Computed values

crystal & space group & measured & theory & volume per atom [Å³/atom] \\
\hline
B$_{6}$CLi & C2/m, monoclinic & - & DFT-r2SCAN & 7.2 \\
Li8LaSi4 & I4/mmm & - & DFT-PBE & 16.4 \\
NaSmSe2 & Fd-3m & - & DFT-PBE & 27.0 \\
CuF$_{8}$Mn$_{2}$Na & P-1, triclinic & - & DFT-r2SCAN & 12.5 \\
AsPaTe & P4/nmm, tetragonal & - & r²SCAN+rVV10 & 25.6 \\
BrISiY$_{2}$ & P3m1, trigonal & - & DFT-r2SCAN & 31.8 \\
FeKO$_{6}$Si$_{2}$ & P1, triclinic & - & r²SCAN+U & 15.4 \\
Li$_{3}$Mn$_{2}$O$_{6}$Os & C2/m, monoclinic & - & r²SCAN+U & 9.9 \\
Br$_{2}$Cl$_{8}$Pd$_{5}$ & C2/m, monoclinic & - & r²SCAN+rVV10 & 23.2 \\
MoTe$_{4}$W & Pmma, orthorhombic & - & r²SCAN+rVV10 & 25.7 \\
Rb2CuF5 & P4/mmm & - & DFT-HSE06 & 18.9 \\
CuInK$_{2}$P$_{2}$ & Ibam, orthorhombic & - & r²SCAN+rVV10 & 23.2 \\
Br$_{3}$V & P-1, triclinic & - & r²SCAN+U & 29.4 \\
ISSc & Pmmn, orthorhombic & - & HSE06+D3 & 27.8 \\
Co$_{5}$S$_{4}$ & P-43m, cubic & - & DFT-r2SCAN & 15.8 \\
F$_{3}$Mo$_{7}$Rb$_{3}$S$_{14}$ & P-1, triclinic & - & r²SCAN+rVV10 & 20.8 \\
CsNaO$_{2}$ & P6$_{3}$/mmc, hexagonal & - & DFT-r2SCAN & 18.6 \\
Pt$_{2}$ScSn & P6$_{3}$/mmc, hexagonal & Pt2ScSn (Fm-3m): volume = 17.28 Å³/atom (diffraction) & DFT-r2SCAN & 18.6 \\
C$_{3}$FeMn$_{5}$ & P2$_{1}$, monoclinic & - & DFT-r2SCAN & 10.3 \\
O$_{3}$SrTe & P2$_{1}$/c, monoclinic & O3SrTe (C2): volume = 17.89 Å³/atom (295 K, diffraction) & DFT-r2SCAN & 17.2 \\
BeF$_{3}$Li & C2/c, monoclinic & - & r²SCAN0 & 9.3 \\
BeCr$_{3}$O$_{6}$ & Pmn2$_{1}$, orthorhombic & - & r²SCAN+U & 9.3 \\
TaON & R-3m & TaON (P21/c): volume = 10.76 Å³/atom (diffraction) & DFT-r2SCAN & 10.2 \\
FeC7Br2 & P2/m & - & r²SCAN+rVV10 & 18.5 \\
LaOSe$_{2}$Y & P2$_{1}$/m, monoclinic & - & r²SCAN+rVV10 & 24.5 \\
HgKLuTe$_{3}$ & R3m, rhombohedral & - & DFT-r2SCAN & 35.1 \\
Pb$_{3}$Zr$_{5}$ & P6$_{3}$/mcm, hexagonal & volume = 23.04 Å³/atom (diffraction) & DFT-r2SCAN & 23.6 \\
AsCoMnNi & P4/nmm, tetragonal & - & DFT-PBE & 12.4 \\
CsHfLiSSe$_{2}$ & Cmcm, orthorhombic & - & DFT-r2SCAN & 26.2 \\
Co$_{2}$Fe$_{4}$IrNi & P4/mmm, tetragonal & - & DFT-r2SCAN & 12.1 \\
rock-salt TiC & Fm-3m & volume = 10.13 Å³/atom (diffraction) & DFT-PBE & 10.2 \\
O$_{6}$Pb$_{3}$W & Cm, monoclinic & - & r²SCAN+rVV10 & 16.5 \\